First-principles data

| Compound | Symmetry | System | Functional | Remark | Result | measured |
|---|---|---|---|---|---|---|
| Ga4TeSe2S | #156 | antimony incorporated on the tellurium sublattice (SbTe), 1-in-4 replacement | PET-OMat-S+D3(BJ) (machine-learned potential) | - | substitution energy 1.05 eV | - |
| α-MoB2 (10-11) surface | #191 | 8.2 Å thick | DFT-LDA | - | work function 5.19 eV | - |
| VTaTeSe7 | #1 | - | GGA-PBE | - | mean atomic volume 23.3 Å3/atom | - |
| pyrite-type Bi2Pt | #205 | - | GGA-PBEsol | - | mean atomic volume 25.4 Å3/atom | volume 25.09 Å³/atom (diffraction) |
| ZnSnN2 | P-6m2 | (11-20) surface, 3.7 Å film | GGA-PBE | - | work function 4.50 eV | ZnSnN2 (Pna21): work function 4.04 eV (film, (001) face, UPS) |
| Al | Fm-3m | (111) surface, 9.2 Å film | EAM (force field) | - | surface formation energy 0.87 J m-2 | Al (Fm-3m): mean surface energy 0.98 J/m² (solid-vapor surface) |
| HgSe | I-4m2 | neutral H interstitial, under -0.75% of biaxial strain in the (001) plane, 32-atom cell, Se-rich | PET-MAD-S 1.6 (machine-learned potential) | - | formation energy 0.58 eV | - |
| GaLaSrO4 (100) surface | #107 | 7.7 Å thick | LAK | doubtful: it includes the strain energy of another functional's geometry | surface formation energy 1.15 J m-2 | - |
| rock-salt TiN | Fm-3m | (110) surface, 9.0 Å film | PW91 | - | near-Fermi-level density of states (DOS, window half-width ≈ 0.2 eV) 0.406 states/eV per atom | - |
| chalcopyrite ZnGeAs2 | #122 | cadmium incorporated on the zinc sublattice (CdZn), 1-in-8 replacement | optB88-vdW | doubtful: it includes the strain energy of another functional's geometry | substitution energy 0.46 eV | - |
| Pd (110) surface | #225 | 4.1 Å thick | DFT-LDA | - | calculated E_gap 0.00 eV | bulk Pd (Fm-3m): band gap 0 eV (a metal, no gap) |
| SnSiO4 | #20 | - | GGA-PBEsol | - | me* 0.54 m0 | - |
| CuAl2-type NiTa2 | - | - | GGA-PBE | - | mean atomic volume 15.7 Å3/atom | volume 15.69 Å³/atom (diffraction) |
| Zr2VZn3 | R-3m | - | GGA-PBE | - | mass per unit volume 6.989 g/cm3; mean nearest-neighbour (NN) spacing 2.750 Å; unit-cell edge length a 5.187 Å; c-axis length 13.14 Å; V–neighbour distance averaged over the 6 closest atoms 2.653 Å; Zn–neighbour distance averaged over the 6 closest atoms 2.613 Å | - |
| half-Heusler CoTiSb | - | - | GGA-PBEsol | - | calculated maximum bandgap in the neighbourhood of the Fermi energy 1.090 eV; calculated E_LUMO − E_HOMO 1.090 eV | - |
| L12 AlNi3 (111) surface | - | 4.1 Å thick | SevenNet-l3i5 (machine-learned potential) | - | surface formation energy 1.84 J m-2 | - |
| 1T-Nb2CS2 | - | - | PBE+D3(BJ) | - | unit-cell edge length a 3.241 Å; c-axis length 8.438 Å; mass per unit volume 5.668 g/cm3; mean nearest-neighbour (NN) spacing 2.324 Å; avg. interlayer spacing 8.438 Å | a = 3.269, c = 8.547 Å (diffraction) |
| Ga6P3Sb2As | #6 | - | r2SCAN meta-GGA | - | E_form -0.36 eV/atom | - |
| Ti2ZrN2O (110) surface | #107 | 6.6 Å thick | PET-OMat-S (machine-learned potential) | - | surface formation energy 0.92 J m-2 | - |
| ZnMgO2 (11-20) surface | #156 | 9.8 Å thick | GGA-PBEsol | - | electron affinity χ 3.71 eV | - |
| AlGa3P4 | #38 | neutral vacancy on the phosphorus sublattice (VP) (next to 1 Al and 3 Ga), calculated in a cell of 32 atoms | GGA-PBE | doubtful: the moment doesn't fit the electron count, so bands are partly filled on this k-mesh | total spin magnetic moment of the cell 0.576 Bohr magnetons; highest spin magnetic moment among all atomic sites 0.046 Bohr magnetons | - |
| MoWS4 | #187 | neutral lithium interstitial defect (Li(i)), 24-atom supercell, elemental reference states | PBE+D3(BJ) | - | formation energy -0.59 eV | - |
| SnGeSi | #164 | phosphorus incorporated on the silicon sublattice (PSi), 25% P-doped | DFT-LDA | doubtful | near-Fermi-level density of states (DOS, window half-width ≈ 0.4 eV) 0.136 states/eV per atom | - |
| MgZn2Cd3O6 | Cm | - | GGA-PBE | - | me* 0.10 m0 | - |
| CdMg2Se2S | #36 | - | GLLB-SC | - | me* 0.25 m0 | - |
| CoFe2Mn | #99 | - | GGA-PBEsol | - | near-Fermi-level density of states (DOS, window half-width ≈ 0.4 eV) 0.956 states/eV per atom; spin polarisation near the Fermi level 34.47 %; highest spin magnetic moment among all atomic sites 2.572 Bohr magnetons | - |
| CuGaSeTe | Cc | - | GGA-PBEsol | - | minimum optical phonon frequency ω_min at the Γ point (imaginary modes negative) 59.21 cm^-1 | - |
| Al3Ti | #12 | - | GGA-PBE | - | near-Fermi-level density of states (DOS, window half-width ≈ 0.4 eV) 0.596 states/eV per atom | - |
| CoAgAs4 | R-3m | (11-20) surface, 6.3 Å film | GGA-PBE | - | near-Fermi-level density of states (DOS, window half-width ≈ 0.2 eV) 0.497 states/eV per atom | - |
| ScBiAl2O6 | P42/mcm | - | DFT-LDA | - | hole eff. mass (directional harmonic avg.) 0.874 m0 | - |
| AgCu2AuSn2 | I4mm | (100) surface, 4.2 Å film | GGA-PBE | - | surface formation energy 0.69 J m-2 | - |
| TiBaO3 | #38 | lead incorporated on the barium sublattice (PbBa), 1-in-8 replacement | DFT-LDA | - | calculated maximum bandgap in the neighbourhood of the Fermi energy 2.102 eV; calculated E_LUMO − E_HOMO 2.102 eV | undoped TiBaO3 (tetragonal, P4mm): band gap 3.2 eV (approximate) |